C5H9Br4Hg2NO2 [P1], on the lattice of C5H9Cl4Hg2NO2 by r²SCAN+D3(BJ) → computed smallest direct gap 3.218 eV
SnClI3 [P63mc] by HSE06+D3 → computed smallest direct gap 2.687 eV
C1 Ge1 [P6$_{3}$/mmc] by HSE06 hybrid DFT → computed smallest direct gap 1.200 eV
TiSn3S7Se [R3m], +2% uniaxial strain along [0001] by HSE06 hybrid DFT → computed smallest direct gap 1.424 eV, energy relative to the unstrained structure 2.344 meV atom⁻¹, uniaxial stress σ (positive in tension) 1.728 GPa
Sb2O3 [Pccn], -1.5% uniaxial strain along [001] by DFT (PBEsol) → computed smallest direct gap 1.831 eV [expt.: Sb2O3 (Pccn): optical gap = 3.32 eV (taking the transition as direct, at an unstated temperature, by diffuse reflectance, on a powder)]
Bi2 In1 O6 Y1 [Pc] by mBJ → computed smallest direct gap 4.070 eV
O7 Ta1 Y3 [Cmcm], +4.5% shear deformation between [001] and [100] by HSE06 hybrid DFT → computed smallest direct gap 5.199 eV, energy relative to the unstrained structure 8.710 meV atom⁻¹, stress in shear 4.730 GPa
C$_{6}$H$_{14}$N$_{2}$Te$_{10}$ [P$\bar{1}$], -2.4% strain along [100], no Poisson relaxation by r²SCAN+D3(BJ) → computed smallest direct gap 1.058 eV
Ga2Te5 [I4/m], +3% uniaxial strain along [100] by DSH → computed smallest direct gap 1.877 eV [expt.: Ga2Te5 (I4/m): smallest direct gap = 1.36 eV (film, optical absorption corrected for scattering)]
Be2 Hg3 S5 [R3m], uniaxial strain ε = -2% along [0001] by HSE06 hybrid DFT → computed smallest direct gap 1.202 eV
Ba2BiAsO6 [R-3], on the lattice of Ba2BiSbO6 by HSE06 hybrid DFT (remark: doubtful) → computed smallest direct gap 3.338 eV, harmonic mean of the directional hole effective masses 0.682 m₀
HfOS [P213], -1.5% uniaxial strain along [001] by TPSS → computed smallest direct gap 3.620 eV
Al1 B1 N2 [Aem2] by DFT-LDA → computed smallest direct gap 3.203 eV
Mg2SnSiN4 [I-4], +2% uniaxial strain along [001], other dimensions held by HSE06@PBE → computed smallest direct gap 3.532 eV
Bi1 K2 Mg2 Sb1 [P4mm] by HSE06 hybrid DFT → computed smallest direct gap 1.446 eV, G$_{VRH}$ 14.85 GPa, polycrystalline Young's modulus (Hill) 36.65 GPa, elastic constant C$_{11}$ 54.58 GPa, elastic constant C$_{12}$ 7.34 GPa, elastic constant C$_{13}$ 12.89 GPa
n-butane (C$_{4}$H$_{10}$), (001)-plane biaxial strain: -2.4% by SCAN0 → computed smallest direct gap 9.547 eV
brookite TiO$_{2}$ [Pbca] by GLLB-SC → computed smallest direct gap 4.367 eV [expt.: band gap = 3.2 eV (brookite, direct)]
alpha-cristobalite GeO$_{2}$ [P4$_{1}$2$_{1}$2] by MS2 → computed smallest direct gap 3.658 eV [expt.: GeO2 (rutile, P42/mnm): band gap = 4.68 eV (10 K, optical absorption)]
Ag1 Cs2 Cu1 Te2 [P$\bar{6}$m2] by r2SCAN meta-GGA → computed smallest direct gap 0.816 eV
Al3 As3 In1 P1 [Amm2], +1.5% shear deformation between [100] and [001] by HSE06 hybrid DFT → computed smallest direct gap 1.825 eV, median optical excitation energy 5.213 eV, energy relative to the unstrained structure 0.870 meV atom⁻¹, stress in shear 0.791 GPa
Ge3Bi2Te6 [R-3m], +1.8% shear strain between [1-100] and [0001] by r²SCAN+rVV10 → computed smallest direct gap 0.708 eV [expt.: unstrained Ge3Bi2Te6 (R-3m): band gap = 0.24 eV (0 K, intrinsic conductivity against temperature)]
Al1 Au1 Hg2 Se4 [I$\bar{4}$2m] by HSE06 hybrid DFT → computed smallest direct gap 0.373 eV
Hf2 S1 Se7 Zr2 [P3m1], (0001)-plane biaxial strain: +3% by HSE06 hybrid DFT → computed smallest direct gap 1.716 eV
Ag1 B1 C4 N4 [P$\bar{4}$3m], uniaxial strain ε = +0.8% along [001] by DD-r²SCANH → computed smallest direct gap 8.618 eV